At the r2SCAN level, Ti2Ni in I4/mmm, tetragonal shows an atomic volume of 14.4 A^3/atom. Measurements on Ti2Ni (Fd-3m) find a volume of 15.11 Å³/atom (diffraction).